Crystal; Symmetry; measured; Theory; Remark; V/N [A^3/atom]
hcp Ru; -; volume 13.57 Å³/atom (diffraction); GGA-PBE; -; 14
NaLaZn₃CdP₄; Pm, no. 6; -; GGA-PBEsol; -; 20
spinel ZnIn₂O₄; Fd-3m, no. 227; -; WC; -; 13
CaAl₂PbSi; P3m1, no. 156; -; GGA-PBE; -; 24
MgZn₃Sn₂O₈; R-3m, no. 166; -; rigid-ion Morse (force field); -; 11
BaSi2; Fddd; BaSi2 (P-3m1): volume 25.20 Å³/atom (diffraction); GGA-PBEsol; -; 25
PbSnO₂; P4mm, no. 99; -; rev-vdW-DF2; -; 19
CrFe2; Fmmm; -; PET-OMat-S (machine-learned potential); not the ground state; 11
HfSeTe; P3m1, no. 156; -; PBE+D3(BJ); -; 26
cubic BaTiO₃; Pm-3m, no. 221; volume 12.89 Å³/atom (diffraction); rev-vdW-DF2; -; 13
Zn3InSe3S; P4/mmm; -; DFT-LDA; -; 19
MgCdSe2; P3m1; -; MACE-MPA-0 (machine-learned potential); -; 29